First-principles data

formula  space group  functional  volume [Å³ per atom]  observed
Ca2PdH4  I4/mmm, tetragonal  HSEsol  12  -
Mn3NiP2  P-62m  DFT-r2SCAN  12  -
Ni5SnAs2  I4/mmm  DFT-r2SCAN  13  -
SrSc4O6  Cmcm, orthorhombic  DFT-r2SCAN  12  -
BeAl2S4  I-4, tetragonal  DFT-r2SCAN  19  -
Na2Pt(OH)6  R-3, rhombohedral  r2SCAN+rVV10  9  Na2Pt(OH)6 (P-3): volume 9.33 Å³/atom (diffraction)
Nb2AlB6  P6/mmm, hexagonal  r2SCAN+rVV10  9  -
Th2SiS  I41/amd, tetragonal  DFT-r2SCAN  26  -
Sr2ZnGe2OS6  P-421m  r2SCAN+rVV10  23  volume 22.92 Å³/atom (293 K, diffraction)
Ti3Al  P63/mmc, hexagonal  DFT-PBEsol  16  volume 16.72 Å³/atom (300 K, diffraction)
NiAs-type ScTe  P63/mmc, hexagonal  r2SCAN+rVV10  25  -
NaZn(SO4)F  C2/c, monoclinic  DFT-r2SCAN  12  -
AgMg2InTe4  I-42m, tetragonal  DFT-HSE06  34  -
Pd6Ag3Sn  P2/m, monoclinic  DFT-r2SCAN  16  -
W3MnB4  Pmm2, orthorhombic  DFT-r2SCAN  10  -
ZnInGaTe4  I-4, tetragonal  DFT-r2SCAN  32  -
CuGe2As3  Cc, monoclinic  vdW-DF-cx  22  -
K2PaF7  C2/c, monoclinic  DFT-r2SCAN  15  volume 15.44 Å³/atom (diffraction)
Mg30CoAlO32  P4/mmm, tetragonal  r2SCAN+U  9  -
rhombohedral K2Sn2O3  -  DFT-r2SCAN  21  volume 21.28 Å³/atom (diffraction)
Sc3BiO  Pm-3m, cubic  r2SCAN+rVV10  18  -
HfZr5N3  Cmmm, orthorhombic  r2SCAN+rVV10  16  -
rocksalt HfN  -  DFT-r2SCAN  12  volume 11.53 Å³/atom (diffraction)
GdCuS2  P21/c, monoclinic  DFT-r2SCAN  19  volume 18.79 Å³/atom (diffraction)
YCuIn2  I4/mmm, tetragonal  r2SCAN+rVV10  21  -
Ca2SnO4  Pbam, orthorhombic  DFT-r2SCAN  13  volume 13.02 Å³/atom (diffraction)
KLiS  P4/nmm, tetragonal  DFT-r2SCAN  22  -
Sr2HoMoO6  P21/c, monoclinic  DFT-r2SCAN  14  -
Rh2InSi  Pmmn, orthorhombic  DFT-r2SCAN  16  -
HfTiO4  P2/c, monoclinic  r2SCAN+U  11  -
As4Se3S3  P21/m, monoclinic  r2SCAN+rVV10  24  -
wurtzite CdSe  P63mc  r2SCAN+rVV10  28  volume 28.05 Å³/atom (diffraction)